{"formula": "CoAuFeGe₂", "sg": "No. 51", "xc": "PBE", "magnetic moment per atom [μ_B/atom]": 0.00}
{"formula": "SnSi₂Ge₃", "sg": "No. 119", "case": "+0.75% (001) biaxial strain", "xc": "PBEsol", "remark": "without LO-TO splitting", "highest-frequency Γ mode without LO–TO splitting [cm-1]": 378}
{"formula": "Pb₃HfZr₂Se₉", "sg": "No. 156", "xc": "PET-OMat-S (machine-learned potential)", "volume per atom [Å³/atom]": 30.5}
{"formula": "ZrHfO4", "sg": "I41/a", "xc": "HSE06", "computed lowest direct bandgap [eV]": 5.972}
{"formula": "Mg₂Br₃F", "case": "isolated sheet", "xc": "PBEsol", "remark": "doubtful", "E_vac − E_CBM [eV]": 3.86}
{"formula": "Eu₂NdCd₁₁", "sg": "No. 71", "xc": "PBE+U", "a [Å]": 5.027, "lattice parameter b [Å]": 10.21, "lattice constant c [Å]": 14.21}
{"formula": "PbGe", "sg": "No. 216", "xc": "revPBE", "remark": "without LO-TO splitting", "highest-frequency Γ mode without LO–TO splitting [cm-1]": 164}
{"formula": "Zr₃GeO₈", "sg": "No. 71", "xc": "PBE", "B0 [GPa]": 192}
{"formula": "MnN", "sg": "No. 225", "xc": "PET-OMat-S (machine-learned potential)", "heat of formation [eV atom⁻¹]": -0.28}
{"formula": "Hf₂VRu₃Si₃", "sg": "No. 38", "xc": "optB88-vdW", "magnetic moment per atom [μ_B/atom]": 0.10}
{"formula": "CsCl-type TiFe", "expt.": "formation enthalpy = -45 kJ/mol (298 K, solution calorimetry in liquid Al)", "xc": "r2SCAN", "heat of formation [eV atom⁻¹]": -0.24}
{"formula": "SrPbHf₂O₆", "sg": "No. 38", "case": "under uniaxial strain of -2.4% in the [010] direction, other dimensions fixed", "xc": "PET-OMat-S+D3(BJ) (machine-learned potential)", "energy relative to the unstrained structure [meV/atom]": 7.184, "stress along the uniaxial loading direction (positive for tension) [GPa]": -7.017}
{"formula": "ZrTi3O8", "sg": "P-4m2", "case": "-2.4% biaxial strain in the (110) plane", "xc": "GFN1-xTB (tight binding)", "volume per atom [Å³/atom]": 10.7}
{"formula": "CaMgMnO₄", "sg": "No. 42", "xc": "PBEsol", "heat of formation [eV atom⁻¹]": -2.26}
{"formula": "CeMg", "sg": "No. 221", "xc": "PBE", "average electron speed at the Fermi level [10⁵ m/s]": 0.961}
{"formula": "ordered In₀.₅Ga₀.₅S", "case": "isolated sheet, +1.5% in-plane biaxial strain", "xc": "PBEsol", "average nearest-neighbor distance [Å]": 2.441, "thickness d from the bottommost to the topmost atom [Å]": 4.861, "shortest S–neighbor distance in the first coordination shell [Å]": 2.389, "maximum first-shell bond length around sulfur [Å]": 2.493}
{"formula": "L12 Pt3Sn", "sg": "Pm-3m", "case": "at 2 GPa", "expt.": "Pt3Sn (Pm-3m) at ambient pressure: volume = 16.00 Å³/atom (diffraction)", "xc": "r2SCAN", "volume per atom [Å³/atom]": 16.2}
{"formula": "EuGaO₃", "sg": "No. 12", "xc": "PBEsol", "lowest ω_opt(Γ) (< 0 if imaginary) [cm-1]": 97.18}
{"formula": "Y₂MgZrO₆", "sg": "No. 14", "xc": "MACE-MPA-0+D3(BJ) (machine-learned potential)", "B0 [GPa]": 165}
{"formula": "FeCo2NiB4", "sg": "Amm2", "case": "+1.2% uniaxial strain along [001]", "xc": "PBEsol", "computed band gap [eV]": 0.00}
{"formula": "Ga4As3Bi", "sg": "Pmm2", "case": "-1.5% biaxial strain in the (001) plane", "xc": "PBEsol", "density of states within about 0.2 eV of the Fermi energy [states/eV per atom]": 0.026, "energy relative to the unstrained structure [meV/atom]": 3.669, "mean in-plane stress σ∥ (positive = tensile) [GPa]": -1.523}
{"formula": "ordered Cd₀.₂₅Zn₀.₇₅S₀.₅Te₀.₅", "sg": "No. 35", "case": "ordered variant in Cmm2", "xc": "PBE0@PBE", "computed band gap [eV]": 2.33}
{"formula": "TiW₂TaSi₄", "sg": "No. 25", "xc": "r2SCAN", "density of states within about 0.2 eV of the Fermi energy [states/eV per atom]": 0.403}
{"formula": "BaSrAs", "sg": "I4/mmm", "xc": "PBE", "volume per atom [Å³/atom]": 35.8}
{"formula": "Tl2Al2SSe3", "sg": "P3m1", "xc": "PBE+D3(BJ)", "a [Å]": 3.868, "lattice constant c [Å]": 16.15, "mass per unit volume [g/cm3]": 5.806, "average nearest-neighbor distance [Å]": 2.555}
{"formula": "GeBi2Sb2Te7", "sg": "P3m1", "case": "+1.5% biaxial strain in the (0001) plane", "xc": "GLLB-SC", "hole effective mass (harmonic mean over directions) [mₑ]": 0.071}
{"formula": "MgCo₂O₃", "sg": "No. 156", "xc": "PBE", "remark": "not the ground state; doubtful", "C11 [GPa]": 169.4, "C12 [GPa]": 97.82, "Poisson's ratio (Hill)": 0.396, "longitudinal sound speed in the polycrystalline material [km s⁻¹]": 5.922}
{"formula": "HfTi2TaSi4", "sg": "Pmmm", "case": "at 12 GPa", "xc": "r2SCAN", "maximum first-shell bond length around silicon [Å]": 2.910, "volume strain εV [%]": -7.481}
{"formula": "Co₂PF", "sg": "No. 166", "xc": "r2SCAN", "density of states within about 0.2 eV of the Fermi energy [states/eV per atom]": 0.664, "average electron speed at the Fermi level [10⁵ m/s]": 2.838}
{"formula": "ordered Sn₀.₄Si₀.₆C", "sg": "No. 8", "case": "ε_[010] = -2.4%, uniaxial", "xc": "PBE", "maximum first-shell bond length around carbon [Å]": 2.197, "average strain perpendicular to the loading direction [%]": 0.421}
{"formula": "SmPtNiSi₂", "sg": "No. 107", "xc": "PBEsol", "magnetic moment per atom [μ_B/atom]": 1.12}
{"formula": "ScSbSe2Te", "case": "sheet", "xc": "MS2", "remark": "doubtful", "E_vac − E_CBM [eV]": 4.06}